DFT results

[DFT-PBEsol] monoclinic La2CoRh2Ni in C2/m, under uniaxial strain of +0.8% in the [010] direction: computed band gap = 0.00 eV
[r2SCAN+D3(BJ)] tetragonal Ca4AsSeSCl in I-4m2 (remark: doubtful): mh* (harmonic average over directions) = 0.569 m_0
[optB86b-vdW] tetragonal Hf3Ir2Cu in P4/mmm: heat of formation = -0.69 eV per atom
[DFT (r2SCAN)] rhombohedral Pt3Se2 in R32: density of states within about 0.2 eV of the Fermi energy = 0.368 states/eV per atom, direction-averaged Drude plasma frequency = 3.501 eV, intraband plasma frequency ωp (E ∥ ab) = 3.308 eV, free-carrier plasma energy in the c direction = 3.858 eV, (ρλ)_avg over directions = 19.64 10⁻¹⁶ Ω m², resistivity–mean free path product in the basal plane = 21.65 10⁻¹⁶ Ω m²
[GFN1-xTB (tight binding)] monoclinic CSi3 in C2/m (remark: without LO-TO splitting): top zone-centre optical mode = 684 cm^-1
[PET-OMAD-S (machine-learned potential)] trigonal MoSi5C6 in P3m1 (remark: without LO-TO splitting): top zone-centre optical mode = 877 cm^-1
[DFT-PBEsol] monoclinic barium cyanamide in C2/m: a = 7.366 angstrom, b lattice parameter = 4.253 angstrom, c-axis lattice parameter = 5.640 angstrom, mass density = 3.702 g/cm³, nearest-neighbor distance averaged over all atoms = 1.624 angstrom, avg. distance from Ba to its 6 NNs = 2.778 angstrom [lab value: BaCN2 (orthorhombic, Pn21a or Pnma): density 3.11 g/cm³ (single crystal, X-ray density, X-ray diffraction)]
[DFT (LDA)] tetragonal YZr2Cu in P4mm: density of states within about 0.2 eV of the Fermi energy = 0.950 states/eV per atom, Fermi velocity averaged over the Fermi surface = 2.776 10⁵ m/s
[DFT (r2SCAN)] CdZnSSe in R3m: computed lowest direct band-gap energy E_dir = 1.096 eV [lab value: Cd0.5Zn0.5S0.5Se0.5 (wurtzite, P63mc): band gap 2.43 eV (film, 300 K, optical transmission)]
[MACE-MPA-0 (machine-learned potential)] Sc2CuGa3 in P3m1: lowest zone-center optical phonon frequency (negative if imaginary) = 111.7 cm^-1
[hybrid DFT (HSE06)] orthorhombic ScInO3 in Pna2_1: me* = 0.37 m_0
[DFT-PBEsol] tetragonal Ru3Mo3N4 in P4mm: density of states within about 0.2 eV of the Fermi energy = 0.747 states/eV per atom, spin polarisation of the electronic states near the Fermi level = 2.83 %, maximum local spin moment = 0.392 μ_B
[hybrid DFT (HSE06)] chalcopyrite LGSe: volume = 23.4 Å3/atom [lab value: LiGaSe2 (Pna21): volume 22.98 Å³/atom (diffraction)]
[DFT-PBEsol] triclinic SrCuAgGeS3Se in P1: volume = 21.2 Å3/atom
[vdW-DF-cx] HfZr3C4 in Pm-3m (remark: doubtful: it includes the strain energy of another functional's geometry): energy relative to the composition-weighted average of ZrC and HfC in their Fm-3m forms = 2.312 meV per atom
[HSEsol] orthorhombic TaMo5 in Cmmm, external pressure of 15 GPa: volume = 14.8 Å3/atom
[PET-OMat-S (machine-learned potential)] orthorhombic ScNiCu in Cmcm: volume = 14.8 Å3/atom
[r2SCAN-L] orthorhombic TaAu3 in Pmmn: density of states within about 0.2 eV of the Fermi energy = 0.317 states/eV per atom
[MACE-MPA-0 (machine-learned potential)] monoclinic Pb2Sn2Se2STe in Cm: volume = 29.7 Å3/atom
[BLYP+U] tetragonal HfTiN2O in I4mm: lowest zone-center optical phonon frequency (negative if imaginary) = 174.7 cm^-1, ⟨ε∞⟩ = 6.505, static refractive index n(0) averaged over directions = 2.550
[PET-OMat-S (machine-learned potential)] tetragonal SrZn2P2 in I4/mmm: volume = 20.3 Å3/atom
[B1WC] chalcopyrite magnesium silicon arsenide in I-42d, external pressure of 1 GPa: computed band gap = 1.85 eV [lab value: MgSiAs2 (I-42d) at ambient pressure: band gap 1.83 eV]
[DFT (LDA)] cubic Pb7SnS8 in Fm-3m (remark: without LO-TO splitting): top zone-centre optical mode = 241 cm^-1
[GAM] cubic ZrCuIn in F-43m, at the lattice parameters of ZrAuIn (remark: without LO-TO splitting): top zone-centre optical mode = 172 cm^-1
[DFT (r2SCAN)] monoclinic Cs2HfBr2I4 in C2/m (remark: doubtful): mh* (harmonic average over directions) = 0.920 m_0
[r2SCAN+rVV10] trigonal Cu2AlSi2 in P-3m1: density of states within about 0.2 eV of the Fermi energy = 0.332 states/eV per atom
[rVV10] monoclinic Al4O4I3Br in Cm, at the lattice parameters of Sc4O4I3Br: lowest zone-center optical phonon frequency (negative if imaginary) = -190.5 cm^-1
[SevenNet-0 (machine-learned potential)] orthorhombic Hf2TiV3In2C2 in Fmmm: bulk modulus K = 185 GPa
[DFT (LDA)] cubic ScIrSn in F-43m: lowest zone-center optical phonon frequency (negative if imaginary) = 141.8 cm^-1
[MACE-MPA-0 (machine-learned potential)] rhombohedral Cd3Al2Te6 in R3 (remark: without LO-TO splitting): top zone-centre optical mode = 283 cm^-1
[DFT (r2SCAN)] L12 Ti3Al in Pm-3m: density of states within about 0.2 eV of the Fermi energy = 0.967 states/eV per atom, Fermi velocity averaged over the Fermi surface = 2.333 10⁵ m/s, G_VRH = 72.95 GPa, VRH Young's modulus = 181.5 GPa, structural energy difference relative to the P63/mmc form = 29.88 meV per atom, Poisson's ratio (Hill) = 0.244 [lab value: Ti3Al (P63/mmc): shear modulus 59 GPa, Poisson's ratio 0.31 (polycrystal, 298 K); Ti3Al (α2, P63/mmc): Young's modulus 145 GPa]
[DFT (LDA)] orthorhombic K2PtS2 in Cmc2_1: heat of formation = -1.06 eV per atom